TaVC (P3m1), (11-20) surface, 6.1 Å film | DFT (PBE) | surface energy γ: 3.38 J/m²
In6P3As2Sb (P-4m2), neutral Sb-on-As antisite, 24-atom cell, from the pure elements | DFT (PBEsol) | formation energy: 0.47 eV
ordered Sc0.75In0.25N (C2/m), neutral Sc vacancy defect (Vac_Sc) (site 2 of 4), 32-atom simulation cell, with respect to the elemental phases | SevenNet-l3i5 (machine-learned potential) | formation energy: 7.08 eV
RuCoNi (P3m1), (11-20) slab, film thickness 3.8 Å | DFT (PBEsol) | average nearest-neighbor distance: 2.351 Å | slab thickness between the outermost nuclei: 2.408 Å | shortest interatomic contact: 2.247 Å
Fe3CoNi8 (Pmmm) | EAM (force field) | isotropic shear modulus μ (Hill approximation): 67.83 GPa | Young's modulus (Voigt–Reuss–Hill average): 178.2 GPa | ν (Hill average): 0.314
ordered Hf0.5Zr0.5O2 (Pmmn), (100) slab, film thickness 5.4 Å | r2SCAN+D3(BJ) | surface energy γ: 2.15 J/m²
zinc-blende InP (F-43m), neutral Cu interstitial, 32-atom cell, P-rich | DFT-LDA | formation energy: 1.94 eV
CuAl3 (P4/mmm), (110) surface, 9.8 Å film | DFT (PBEsol) | workfunction: 4.51 eV
CaF2-type PtAl2, (110) slab, film thickness 4.2 Å | PET-MAD-S 1.6 (machine-learned potential) | surface energy γ: 1.50 J/m²
rhombohedral BiI3, two-dimensional crystal, 2-layer stack | DFT-LDA | ionisation energy: 6.58 eV [measured: BiI3 (R-3): ionisation energy = 6.3 eV (film, ultraviolet photoelectron spectroscopy)]
VO2(B) (C2/m), (100) surface, 17.2 Å film | DFT (PBE) | net magnetic moment μ: 0.33 μ_B/atom
Ge5Si2C (P3m1), (11-20) surface, 3.8 Å film | PET-OMAD-S (machine-learned potential) (remark: doubtful: the cells may differ in a second way, such as a distortion that only some of them made, so their differences needn't come from the stated change) | surface energy γ: 0.62 J/m²